At the OFR2 level, TiMoRu2 (space group Cmcm) shows a density of states N(E) averaged over approximately EF ± 0.2 eV of 0.890 states/eV per atom.
At the PET-OMat-S+D3(BJ) (machine-learned potential) level, trigonal InGa₃Te₃Se (space group P3m1) shows a bulk elastic modulus of 28 GPa.
According to PBEsol, tetragonal CsCaP (space group P4/nmm) (P = 4 GPa) (remark: without LO-TO splitting) has a top zone-centre optical mode of 285 cm^-1.
According to r2SCAN+D3(BJ), rhombohedral InGa₅AlSb₇ (space group R3m) has a calculated Eg of 0.3 eV.
According to PET-OMAD-S (machine-learned potential), rhombohedral SrCaSbI (space group R3m) (remark: without LO-TO splitting) has a top zone-centre optical mode of 173 cm^-1.
At the PBEsol level, CuInSb (space group P4/nmm) shows a lowest optical-branch frequency at the BZ center (negative for an imaginary mode) of 58.82 cm^-1, a phonon contribution to the basal-plane electrical resistivity at 300 K of 8.889 μΩ-cm, a ρc (phonon-limited, 300 K) of 11.66 μΩ-cm, an EPC constant λ of 0.422 and a mean free path of electrons at 300 K of 11.77 nm.
At the PBEsol level, orthorhombic InAl₄NAs₄ (space group Imm2) shows a hole conductivity effective mass (directional harmonic mean) of 0.196 m_0, a G_Hill of 39.15 GPa, a Hill-averaged Young's modulus of 101.0 GPa, a Hill-averaged Poisson ratio of 0.290 and a Vickers hardness HV from an empirical formula of 5.912 GPa.
At the HISS level, HfNb3Ru2 (space group P4/mmm) shows a volume per atom of 17 Å³/atom.
At the revTPSS level, tetragonal zircon BiVO4 (space group I41/amd) (+0.8% biaxial strain in the (001) plane) shows a volume per atom of 15 Å³/atom. Experiment gives unstrained BiVO4 (I41/amd) a volume of 14.63 Å³/atom (diffraction).
At the PET-MAD-S 1.6 (machine-learned potential) level, HfZr2Al (space group I4/mmm) (remark: without LO-TO splitting) shows a top zone-centre optical mode of 242 cm^-1.
According to PET-OMat-S (machine-learned potential), trigonal Si₇Ge₉ (space group P3m1) (uniaxially strained by +2.4% along [0001]) has a lowest optical-branch frequency at the BZ center (negative for an imaginary mode) of 38.06 cm^-1.
According to MACE-MPA-0 (machine-learned potential), SnGe4Si (space group P3m1) has a lowest optical-branch frequency at the BZ center (negative for an imaginary mode) of 51.45 cm^-1.
At the SevenNet-0 (machine-learned potential) level, rhombohedral Mg₂Co₃As (space group R3̄m) shows an elastic constant C44 of 52.51 GPa, a Hill-averaged Poisson ratio of 0.335, a longitudinal wave velocity of the polycrystalline aggregate of 5.453 km s⁻¹, a transverse sound velocity vt of the polycrystalline aggregate of 2.718 km s⁻¹ and a Debye temperature from elastic constants of 379.5 K.
According to r2SCAN, ZnSnP2 (space group P-4m2) has a calculated lowest direct bandgap of 0.939 eV. As measured, ZnSnP2 (chalcopyrite, I-42d) has a band gap of 1.45 eV (300 K, direct, undoped).
At the vdW-DF-cx level, tetragonal PdIn₂ (space group I4/mcm) (+0.8% equibiaxial strain in (100)) shows a density of states N(E) averaged over approximately EF ± 0.2 eV of 0.381 states/eV per atom.
At the r2SCAN+D3(BJ)-ATM level, tetragonal YInOSe₂ (space group P4/nmm) shows a formation enthalpy of -2.0 eV per atom.
According to TASK, monoclinic MgAl₂Se₂S₂ (space group P2) has a hole conductivity effective mass (directional harmonic mean) of 1.025 m_0.
According to optB88-vdW, tetragonal SrSnN (space group P4/nmm) has a volume per atom of 22 Å³/atom.
According to r2SCAN, rhombohedral Ge₂Si₃C₂ (space group R3m) has a lattice parameter a of 3.442 Å, a unit-cell edge length c of 61.28 Å, a density of 4.017 g cm⁻³, an average distance from each atom to its closest neighbor of 2.047 Å, a shortest center-to-vertex distance in the Si coordination polyhedron of 1.888 Å and a longest Si–X distance (X = first-shell neighbor) of 2.397 Å.
According to PBEsol, cubic Cu₃Te (space group Pm3̄m) has a volume per atom of 15 Å³/atom.
At the r2SCAN+D3(BJ) level, trigonal Rb₂TeO₃ (space group P321) (remark: without LO-TO splitting) shows a top zone-centre optical mode of 773 cm^-1.
According to HSE06, tetragonal NbW₃ (space group P4/mmm) has a formation enthalpy of -0.1 eV per atom.
According to PBEsol+D3(BJ), hexagonal Rb₄Na₂AsP (space group P6̄m2) (remark: doubtful: the gap is so narrow that the bands may be inverted) has an average electron effective mass of 0.10 m_0.
According to r2SCAN+SOC, tetragonal ZrCuGe (space group P4/nmm) has a volume per atom of 16 Å³/atom.
According to PBEsol+DMFT, beta-TiBr₃ has a calculated Eg of 0.0 eV.
According to PBEsol, tetragonal Ca₄PAsO (space group I4mm) has a volume per atom of 22 Å³/atom.
At the SG4 level, Nb6MoW3 (space group Amm2) shows a density of states N(E) averaged over approximately EF ± 0.4 eV of 0.864 states/eV per atom and an E_mix (ref. Nb₃Mo₂ and Nb₃W₂, both I4/mmm) of 0.506 meV/atom.
At the MACE-MPA-0 (machine-learned potential) level, cubic TiPtZnIn (space group F4̄3m) shows a volume per atom of 17 Å³/atom.
At the HSE12s level, rhombohedral MoGeO₂ (space group R3̄m) (-3% [112̄0] uniaxial strain, lateral dimensions fixed) (remark: without LO-TO splitting) shows a top zone-centre optical mode of 615 cm^-1.
At the MACE-MPA-0 (machine-learned potential) level, Nb2V2GeSi (space group P4mm) shows a volume per atom of 15 Å³/atom.
According to r2SCAN, InNbO3 (space group P4mm) (remark: doubtful: it relaxed to a cell whose proportions differ from the given one's by over 8%) has a formation enthalpy of -2.2 eV per atom.
At the PBEsol on HSE06 bands with spin–orbit coupling level, wurtzite BeSe (+3% equibiaxial strain in (112̄0)) shows a p-type carrier mobility at 300 K (orientational average) of 235.7 cm²/(V s), a hole mobility at 300 K averaged over directions in the strained plane of 127.1 cm²/(V s) and a component of the hole mobility tensor normal to the strained plane at 300 K of 453.0 cm²/(V s).